Computed values

ordered In₀.₆Ga₀.₄As (space group I4̄m2, No. 119) by AK13 → calculated smallest direct gap 0.715 eV
CdHgS2 (space group Pmc21) by LDA (remark: doubtful: the gap is so narrow that the bands may be crossed or inverted) → calculated smallest direct gap 0.120 eV
RbTaF₆ (space group Fm3̄m, No. 225), +1% [001] uniaxial strain by WC → calculated smallest direct gap 6.579 eV
HfSiS₄ (space group I4₁/amd, No. 141) by HSE03 → calculated smallest direct gap 2.678 eV, hole mass (harmonic mean over directions) 0.925 m_e
4H-ZnS, +2.4% [112̄0] uniaxial strain, lateral dimensions fixed by HSE06 → calculated smallest direct gap 3.291 eV [experimental value: unstrained ZnS (4H, P63mc): band gap = 3.85 eV]
GeS₂ (space group I4̄2d, No. 122), ε_biax = +3% in the (001) plane by TASK → calculated smallest direct gap 3.699 eV
GaAlPSb (space group P4̄m2, No. 115), at 3 GPa by HSE06 → calculated smallest direct gap 1.056 eV
YTlSSe (space group P6̄m2, No. 187) by LC-ωPBE → calculated smallest direct gap 7.349 eV, shear modulus (Hill average) 26.72 GPa, Young's modulus (Hill average) 67.59 GPa, elastic constant C11 86.01 GPa, elastic constant C12 29.70 GPa, elastic constant C13 28.15 GPa
Lu3GaAlN5 (space group I4mm), on the lattice of Sc3GaAlN5 by HSE06 (remark: doubtful) → calculated smallest direct gap 0.650 eV
Be₄Se₃O (space group P4̄3m, No. 215) by SOGGA11-X → calculated smallest direct gap 4.506 eV
Ca₃BAsO₃ (space group P6₃/mmc, No. 194) by DD-RSH-CAM → calculated smallest direct gap 3.590 eV
Lu₂Al₂GaN₅ (space group R3̄m, No. 166), -1.2% [11̄00] uniaxial strain by HSE06 → calculated smallest direct gap 3.094 eV
Sr₂NCl (space group P6₃/mmc, No. 194) by GW (G0W0@PBE) → calculated smallest direct gap 3.082 eV
PdP₂ (space group C2/c, No. 15) by MGGAC → calculated smallest direct gap 1.083 eV
CoAs2 (space group P21/c), +1% uniaxial strain along [010], other dimensions held by PBEsol (remark: doubtful: the gap is so narrow that the bands may be crossed or inverted) → calculated smallest direct gap 0.264 eV [experimental value: unstrained CoAs2 (P21/c): band gap = 0.35 eV (thermal gap, approximate)]
Al₆PSb₅ (space group P3m1, No. 156) by HSE06 → calculated smallest direct gap 0.763 eV
InGaAl₂P₂Sb₂ (space group P2, No. 3), ε_biax = +1.2% in the (001) plane by HSE06 → calculated smallest direct gap 0.879 eV, energy relative to the unstrained cell 2.312 meV/atom, mean in-plane stress, positive in tension 1.181 GPa
CaHP (space group Pnma, No. 62) by HSE06 → calculated smallest direct gap 1.477 eV
Ba₂In₂O₅ (space group P4/mmm, No. 123) by MS2 → calculated smallest direct gap 1.140 eV [experimental value: Ba2In2O5 (Ima2): optical gap = 2.94 eV (at an unstated temperature, by diffuse reflectance spectroscopy, on a polycrystal)]
FrLuS₂ (space group P6₃/mmc, No. 194) by SCAN+rVV10 → calculated smallest direct gap 2.824 eV
Cd₂Mg₂STe₃ (space group P3m1, No. 156) by revM11 → calculated smallest direct gap 6.093 eV
LiZnPO4 (space group I-4) by HSE06 → calculated smallest direct gap 7.065 eV
Cs₂PbZnF₆ (space group Fm3̄m, No. 225), in the Rb₂PbZnF₆ lattice by HSE06 → calculated smallest direct gap 6.465 eV
RbNaIn₂Br₄ (space group P2/m, No. 10) by HSE06 → calculated smallest direct gap 3.072 eV, shear modulus (Hill average) 6.61 GPa, Young's modulus (Hill average) 17.40 GPa, Poisson's ratio (Hill average) 0.317, longitudinal speed of sound in a polycrystal 2.568 km/s, transverse speed of sound in a polycrystal 1.330 km/s
GaAl₂N₂P (space group Cm, No. 8), ε_biax = +2.4% in the (100) plane by HSE06 → calculated smallest direct gap 1.232 eV
BaSrZnSb₂ (space group Cmc2₁, No. 36) by HSE06 → calculated smallest direct gap 1.004 eV, hole mass (harmonic mean over directions) 0.231 m_e
ordered Si₀.₅Ge₀.₅ (space group Pnnm, No. 58) by PBEsol → calculated smallest direct gap 0.408 eV
tetragonal PbTiO₃, ε_biax = +1% in the (110) plane by PBEsol → calculated smallest direct gap 2.432 eV
Ca₃SnSe₄ (space group P4/mmm, No. 123), at 2 GPa by HSE06 → calculated smallest direct gap 0.608 eV
ZnTe (space group F4̄3m, No. 216) by DD-RSH-CAM → calculated smallest direct gap 2.414 eV [experimental value: band gap = 2.3 eV (300 K)]
ordered Ge₀.₅Si₀.₅C (space group R3m, No. 160) by r2SCAN50 → calculated smallest direct gap 5.440 eV
Cd5S3Te2 (space group R3m) by HISS+SOC → calculated smallest direct gap 0.664 eV